Simulation summary

Task: estimate the PET-OMat-S+D3(BJ) (machine-learned potential) result for TiVSn₂O₈ (space group No. 71) (remark: doubtful: the cell and its end members may not have kept one structure).
Answer: mixing energy relative to VSnO₄ and TiSnO₄ in the Cmmm structure 6.335 meV/atom

Task: estimate the HSE06 result for ordered Zn₀.₇₅Hg₀.₂₅Te (space group No. 160).
Answer: theoretical smallest direct gap 1.216 eV

Task: estimate the HSE06 result for zinc metasilicate ilmenite.
Answer: theoretical electronic band gap 5.9 eV

Task: estimate the EAM (force field) result for Ni7Al (space group I4/mmm) (-1.5% biaxial strain in the (100) plane) (remark: without LO-TO splitting).
Answer: highest-frequency Γ mode without LO–TO splitting 370 cm-1

Task: estimate the PBEsol+DMFT result for Co₂NiMgC (space group No. 123).
Answer: max. long-lived d moment (PM state) 0.336 μB, maximum short-time (τ = 0) d-shell moment 1.416 μB and quasiparticle mass enhancement factor m*/mb 1.746

Q: What does WC give for Nd₂AuZnSi₂ (space group No. 187)?
A: The net magnetization is 1.2 μB/atom.

Task: estimate the PET-OMAD-S (machine-learned potential) result for β-PbO2 (space group P42/mnm) (-2.4% biaxial strain in the (100) plane) (remark: without LO-TO splitting).
Answer: highest-frequency Γ mode without LO–TO splitting 609 cm-1
In experiments on unstrained PbO2 (P42/mnm), the highest zone-centre phonon is 653 cm⁻¹ (Raman).

Task: estimate the ωB97X result for Y2O2Se (space group P-3m1).
Answer: theoretical smallest direct gap 7.895 eV